First-principles data

- tetragonal LaScPd2SnTe (P-4m2): PBEsol shear modulus of elasticity 31 GPa, elastic modulus 83 GPa
- monoclinic NaLiSrMgF6 (P21): r2SCAN magnetic moment 0.00 μB per atom
- trigonal NaMn2Te3 (P-3m1), double counting: fixed, bands: r2scan, kelvin: 600, wavelength: 5000: r2SCAN+DMFT at 600 K with no U on the anions and a fixed double counting paramagnetic gap from the DMFT optics calculation 0.0 eV, R(5000 nm) from DMFT 72 %, α(5000 nm) from DMFT 16.0 per μm, ratio of DMFT to DFT optical spectral weight up to 0.5 eV 84 %, solar-weighted absorptance of a smooth, flat surface from dynamical mean-field theory 60 %, light transmittance τv (metal film, thickness 10 nm, DMFT) 43 %
- monoclinic TlHg2Cl5 (P21/m), (111) face: r2SCAN+rVV10 surface formation energy 0.22 J/m^2
- tetragonal Gd2Au4O9 (P42/mnm): r2SCAN (remark: the magnetic order is undecided) magnetic moment 0.00 μB per atom
- L10 NiPt (P4/mmm): r2SCAN magnetic moment 0.65 μB per atom; vs measured: Ni0.5Pt0.5 (alloy, Fm-3m): saturation moment per atom = 0.22 μB (average moment per atom)
- HgCdIn4Se8 (F-43m), temperature: 600, bands: hse06, carriers: holes, doping: 19: AMSET without the carriers' screening of phonons (r2SCAN's bands fitted to HSE06's, with spin-orbit coupling) p-type carrier mobility at 600 K computed with AMSET 3 cm2/V·s, AMSET hole mobility along the second-best axis at 600 K 3 cm2/V·s, relative contribution of polar optical phonons to hole scattering in the pure crystal at 600 K 94 %, inverse hole lifetime due to polar phonons in the impurity-free crystal at 600 K 302.0 per ps, AMSET-calculated mobility at 600 K for a hole concentration of 10¹⁹ cm⁻³ 3 cm2/V·s, p-type conductivity at p = 10¹⁹ cm⁻³ and 600 K (AMSET) 5 S/cm
- orthorhombic Ga6TeSe4S4 (Pmmn): evGW0 from r2SCAN smallest direct gap from eigenvalue self-consistent GW0 2.37 eV
- rhombohedral Sr2Pr2As3Br (R-3m): r2SCAN+rVV10 shear modulus of elasticity 32 GPa, elastic modulus 79 GPa
- Sr4Ga8Ge15 (R3): the study of doping limits (r2SCAN+rVV10, against HSE06's band edges) p-type pinning level E_pin − E_VBM 0.32 eV, n-type Fermi-level limit below EC -0.01 eV
- PON (P212121), (013) surface: r2SCAN (remark: may be polar) surface formation energy 1.51 J/m^2
- tetragonal ScNb2MoC3H (P4/mmm), (100) face: PBEsol surface formation energy 1.81 J/m^2
- monoclinic Cs3LiHfO4 (P21/m), (100) face: r2SCAN surface formation energy 0.23 J/m^2
- NaPb2ReO6 (Pa-3), (210) surface: r2SCAN (remark: perhaps lowered by a distortion) surface formation energy 0.42 J/m^2
- manganese aluminum boride MAB phase (Cmmm), (101) face: PBEsol E_vac − EF 4.96 eV
- rhombohedral Ba4SrTiNb2O12 (R-3m): r2SCAN with the gap of HSE06, with independent particles k_film(193 nm) 1.11, Re(ñ) of the film at 193 nm 2.22